r²SCAN+rVV10, averaged at 300 K run on Bi3O2SI3 [P4mm] finished: mean hole effective mass m_h* = 0.53 m0
a calculation of effective masses (r²SCAN on HSE06+D3's structure, without spin-orbit coupling) run on CdIn2Se4 (cadmium indium selenide) [R-3m] finished: mean hole effective mass m_h* = 0.93 m0, electron density-of-states effective mass = 0.12 m0, smallest principal value of the conduction-band effective mass tensor = 0.11 m0, maximum directional electron effective mass = 0.15 m0, interband spacing to the next-higher band at the electron band edge = 1.45 eV, hole DOS mass = 7.17 m0; vs lab value: CdIn2Se4 (phase not stated): electron mass 0.15 m_e (approximate, thermoelectric power)
r²SCAN, averaged at 300 K run on baddeleyite-type scandium oxyfluoride finished: mean hole effective mass m_h* = 1.80 m0
a calculation of effective masses (r²SCAN on HSE06's structure, without spin-orbit coupling) run on Cd2SnO4 (cadmium stannate) [Pbam] finished: mean hole effective mass m_h* = 2.98 m0, electron density-of-states effective mass = 0.18 m0, smallest principal value of the conduction-band effective mass tensor = 0.18 m0, maximum directional electron effective mass = 0.20 m0, interband spacing to the next-higher band at the electron band edge = 3.23 eV, hole DOS mass = 8.15 m0; vs lab value: Cd2SnO4 (phase not stated): electron mass 0.25 m_e (film, degenerate n-type, highest value among samples, infrared plasma reflectivity)
r²SCAN+rVV10, averaged at 300 K run on double perovskite Cs2AgAsBr6 finished: mean hole effective mass m_h* = 0.37 m0
r²SCAN, averaged at 300 K run on 2H-LiNbS2 [P63/mmc] finished: mean hole effective mass m_h* = 0.58 m0
r²SCAN+D4, averaged at 300 K run on Hg2SbBr [Pmma] finished: mean hole effective mass m_h* = 0.46 m0
a calculation of effective masses (r²SCAN on HSE06's structure, without spin-orbit coupling) run on zircon-type scandium arsenate finished: mean hole effective mass m_h* = 2.71 m0, electron density-of-states effective mass = 0.59 m0, smallest principal value of the conduction-band effective mass tensor = 0.59 m0, maximum directional electron effective mass = 0.63 m0, interband spacing to the next-higher band at the electron band edge = 0.88 eV, hole DOS mass = 4.11 m0
a calculation of effective masses (r²SCAN on HSE06+D3's structure, without spin-orbit coupling) run on HfS3 (hafnium trisulfide) [P21/m] finished: mean hole effective mass m_h* = 0.79 m0, electron density-of-states effective mass = 1.68 m0, smallest principal value of the conduction-band effective mass tensor = 0.28 m0, maximum directional electron effective mass = 38.24 m0, interband spacing to the next-higher band at the electron band edge = 0.79 eV, hole DOS mass = 1.74 m0
r²SCAN+rVV10, averaged at 300 K run on NiSc2RuTe2 [I-42d] finished: mean hole effective mass m_h* = 0.43 m0
r²SCAN, averaged at 300 K run on AgYS2 [I41md] finished: mean hole effective mass m_h* = 0.604 m0
r²SCAN, averaged at 300 K run on Mg2ScO2N [I4/mmm] finished: mean hole effective mass m_h* = 0.38 m0
r²SCAN+rVV10, averaged at 300 K run on half-Heusler YNiBi finished: mean hole effective mass m_h* = 0.28 m0; vs lab value: hole mass 0.4 m_e (powder, 300 K, density-of-states mass from Seebeck and Hall data)
a calculation of effective masses (r²SCAN on HSE06's structure, without spin-orbit coupling) run on Ba4TiSn3O12 [Im-3m] finished: mean hole effective mass m_h* = 2.08 m0, electron density-of-states effective mass = 0.35 m0, smallest principal value of the conduction-band effective mass tensor = 0.36 m0, maximum directional electron effective mass = 0.36 m0, interband spacing to the next-higher band at the electron band edge = 0.57 eV, hole DOS mass = 5.91 m0
a calculation of effective masses (r²SCAN on HSE06's structure, without spin-orbit coupling) run on Mg6SbAsN2 [P4/mmm] finished: mean hole effective mass m_h* = 0.42 m0, electron density-of-states effective mass = 0.42 m0, smallest principal value of the conduction-band effective mass tensor = 0.27 m0, maximum directional electron effective mass = 0.28 m0, interband spacing to the next-higher band at the electron band edge = 1.24 eV, hole DOS mass = 1.13 m0
r²SCAN, averaged at 300 K run on Mg2In2S5 [P-3m1] finished: mean hole effective mass m_h* = 2.55 m0
r²SCAN+rVV10, averaged at 300 K run on stannite Cu2HgGeS4 finished: mean hole effective mass m_h* = 0.79 m0
r²SCAN+rVV10, averaged at 300 K run on Ca3SnS4 [R3m] finished: mean hole effective mass m_h* = 0.05 m0
a calculation of effective masses (r²SCAN on HSE06's structure, without spin-orbit coupling) run on Tl2CdO2 [P-3m1] finished: mean hole effective mass m_h* = 0.73 m0, electron density-of-states effective mass = 0.22 m0, smallest principal value of the conduction-band effective mass tensor = 0.15 m0, maximum directional electron effective mass = 0.28 m0, interband spacing to the next-higher band at the electron band edge = 3.24 eV, hole DOS mass = 2.43 m0
a calculation of effective masses (r²SCAN on HSE06's structure, without spin-orbit coupling) run on In2O2(CO3) [P1] finished: mean hole effective mass m_h* = 4.02 m0, electron density-of-states effective mass = 0.35 m0, smallest principal value of the conduction-band effective mass tensor = 0.33 m0, maximum directional electron effective mass = 0.38 m0, interband spacing to the next-higher band at the electron band edge = 3.29 eV, hole DOS mass = 4.66 m0
r²SCAN, averaged at 300 K run on ZnGa2O4 (zinc gallate) [Imma] finished: mean hole effective mass m_h* = 2.35 m0
a calculation of effective masses (r²SCAN on HSE06+D3's structure, without spin-orbit coupling) run on RbAgTe [P4/nmm] finished: mean hole effective mass m_h* = 0.65 m0, electron density-of-states effective mass = 0.19 m0, smallest principal value of the conduction-band effective mass tensor = 0.19 m0, maximum directional electron effective mass = 0.21 m0, interband spacing to the next-higher band at the electron band edge = 0.40 eV, hole DOS mass = 2.45 m0
a calculation of effective masses (r²SCAN on HSE06's structure, without spin-orbit coupling) run on CaCd2As2 [P-3m1] finished: mean hole effective mass m_h* = 0.41 m0, electron density-of-states effective mass = 0.10 m0, smallest principal value of the conduction-band effective mass tensor = 0.08 m0, maximum directional electron effective mass = 0.22 m0, interband spacing to the next-higher band at the electron band edge = 0.33 eV, hole DOS mass = 0.81 m0
a calculation of effective masses (r²SCAN on HSE06+D3's structure, without spin-orbit coupling) run on SbSBr [C2/m] finished: mean hole effective mass m_h* = 1.19 m0, electron density-of-states effective mass = 0.47 m0, electron effective mass along the lightest direction (r2SCAN) = 0.23 m0, maximum directional electron effective mass = 0.60 m0, interband spacing to the next-higher band at the electron band edge = 1.17 eV, hole DOS mass = 3.17 m0
r²SCAN+rVV10, averaged at 300 K run on BiHgI5 [P4/n] finished: mean hole effective mass m_h* = 1.49 m0
r²SCAN, averaged at 300 K run on LiSr2SbO [P4/mmm] finished: mean hole effective mass m_h* = 0.16 m0
r²SCAN, averaged at 300 K run on Zn4GaPS4 [I-4] finished: mean hole effective mass m_h* = 0.92 m0
r²SCAN, averaged at 300 K run on monoclinic arsenic tritelluride finished: mean hole effective mass m_h* = 0.20 m0; vs lab value: hole mass 0.5 m_e
r²SCAN, averaged at 300 K run on ordered In1.5Al0.5O3 [R3] finished: mean hole effective mass m_h* = 2.90 m0
r²SCAN, averaged at 300 K run on kiddcreekite (Cu6SnWS8) finished: mean hole effective mass m_h* = 1.13 m0
r²SCAN+rVV10, averaged at 300 K run on RbY2CuSe4 [Cmcm] finished: mean hole effective mass m_h* = 0.73 m0
r²SCAN, averaged at 300 K run on Pb2MgTeO6 [R-3] finished: mean hole effective mass m_h* = 1.44 m0